DFT results

Q: What does GAM give for the (110) surface plane of InSb (space group P4$_{2}$/mnm) (film 8.4 angstroms in thickness)?
A: The computed bandgap is 0.00 eV.
Experiment gives bulk InSb (zincblende, F-43m) a band gap of 0.18 eV (298 K).

Q: What does BEEF-vdW give for the (010) surface of La4Bi2AsN2 (space group C2/m) (8.3 Å film) (remark: doubtful: the gap is so narrow that the bands may be crossed or inverted)?
A: The computed bandgap is 0.07 eV.

Q: What does HSE06 give for Al$_{2}$CuAgSe$_{4}$ (space group I-42m)?
A: The computed bandgap is 1.76 eV.

Q: What does PBEsol give for the (110) surface of Ta2WMo (space group P4/mmm) (4.5 Å film)?
A: The computed bandgap is 0.00 eV.

Q: What does PBEsol give for a (111) thin film of Al$_{2}$Ir$_{6}$B (thickness ≈ 9 Å, indices referred to the ordered cell, In substituted for the outermost Al)?
A: The computed bandgap is 0.00 eV.

Q: What does HISS give for the (010) surface plane of SnPb$_{2}$S$_{3}$ (space group Pmmn) (film 12.4 angstroms in thickness)?
A: The computed bandgap is 1.95 eV.

Q: What does HSEsol give for the (0001) surface plane of AlAu (space group P6$_{3}$/mcm) (film 9.5 angstroms in thickness)?
A: The computed bandgap is 0.00 eV.
Measurements on bulk AlAu (phase not stated) find a band gap of 0 eV (metallic, no gap).

Task: estimate the HSE06 result for BiScPbSrO$_{6}$ (space group R3).
Answer: computed bandgap 2.95 eV

Task: estimate the r2SCAN+SOC result for the (001) surface plane of In$_{5}$Ir$_{2}$ (space group C2/c) (film 7.6 angstroms in thickness).
Answer: computed bandgap 0.00 eV

Task: estimate the r2SCAN result for the (001) surface plane of V (space group Fd-3m) (film 8.0 angstroms in thickness).
Answer: computed bandgap 0.00 eV
In the lab, bulk V (Im-3m) shows a band gap of 0 eV (a metal, no gap).

Q: What does r2SCAN give for the (100) surface of Cu2HfS2Se (space group C2/m) (9.2 Å film)?
A: The computed bandgap is 1.22 eV.

Task: estimate the HSE06 result for the (010) surface plane of HgCu$_{2}$GeS$_{3}$Se (space group Cm) (film 3.9 angstroms in thickness).
Answer: computed bandgap 2.31 eV

Task: estimate the HSE06 result for the (10-11) surface plane of Mg$_{2}$SrAs$_{2}$ (space group P-3m1) (film 13.5 angstroms in thickness).
Answer: computed bandgap 2.06 eV

Task: estimate the r2SCAN result for the (11-20) surface plane of C40 VSi$_{2}$ (film 7.6 angstroms in thickness).
Answer: computed bandgap 0.00 eV
As measured, bulk VSi2 (P6222) has a band gap of 0 eV (a metal, no gap).

Task: estimate the HSE06 result for the (110) surface plane of Zn$_{4}$AgPd$_{5}$ (space group P4/mmm) (film 8.2 angstroms in thickness).
Answer: computed bandgap 0.00 eV

Q: What does r2SCAN+D3(BJ) give for an ultrathin sheet of Pt$_{3}$Se$_{4}$Te$_{2}$ (space group Cm) (1-layer slab)?
A: The computed bandgap is 1.16 eV.

Q: What does HSE06 give for the (100) surface plane of CdK$_{2}$GeSe$_{4}$ (space group I-42m) (film 7.9 angstroms in thickness)?
A: The computed bandgap is 3.22 eV.

Task: estimate the PBEsol result for the (010) surface plane of YbF$_{3}$ (space group Pnma) (film 6.8 angstroms in thickness) (remark: doubtful).
Answer: computed bandgap 0.00 eV

Task: estimate the r2SCANh result for Au$_{3}$Na$_{2}$KP$_{2}$ (space group R-3m).
Answer: computed bandgap 0.96 eV

Task: estimate the HSE06 result for Zn$_{3}$AuIr$_{2}$ (space group P2/m).
Answer: computed bandgap 0.00 eV

Task: estimate the r2SCAN+D3(BJ) result for an ultrathin sheet of MgCaSbI (space group R-3m) (1-layer slab).
Answer: computed bandgap 1.90 eV

Q: What does HSE06 give for the (110) surface plane of ZnAuPdSc (space group F-43m) (film 11.3 angstroms in thickness)?
A: The computed bandgap is 0.00 eV.

Task: estimate the rSCAN result for PbSnLa$_{2}$Cs$_{2}$F$_{12}$ (space group P3).
Answer: computed bandgap 4.66 eV

Task: estimate the PBEsol result for the (010) surface of Ag2PdF4 (space group P21/c) (13.1 Å film).
Answer: computed bandgap 1.07 eV

Q: What does HISS+SOC give for the (100) surface plane of Ga$_{2}$AuMgBa (space group Imm2) (film 6.7 angstroms in thickness)?
A: The computed bandgap is 0.00 eV.

Q: What does M05-2X give for WZ InP?
A: The computed bandgap is 3.41 eV.
Measurements on InP (P63mc) find a band gap of 1.42 eV (nanostructure, 300 K, photoluminescence).

Q: What does PBEsol give for V$_{2}$CaO$_{6}$ (space group C2/c)?
A: The computed bandgap is 3.15 eV.

Task: estimate the HISS result for Bi$_{2}$AsS$_{2}$ (space group C2/m).
Answer: computed bandgap 0.94 eV

Task: estimate the r2SCAN result for the (110) surface plane of Mo$_{2}$W$_{3}$Ge$_{2}$Si$_{8}$ (space group C2/m) (film 7.8 angstroms in thickness).
Answer: computed bandgap 0.00 eV

Task: estimate the HSE06 result for the (110) surface plane of InY$_{3}$Mg$_{2}$ (space group P4/mmm) (film 5.3 angstroms in thickness).
Answer: computed bandgap 0.00 eV

Task: estimate the r2SCAN result for KIO$_{2}$F$_{2}$ (space group Pca2$_{1}$).
Answer: computed bandgap 4.75 eV

Q: What does HSEsol give for an ultrathin sheet of PbB$_{2}$O$_{3}$F$_{2}$ (space group P31m) (1-layer slab)?
A: The computed bandgap is 5.23 eV.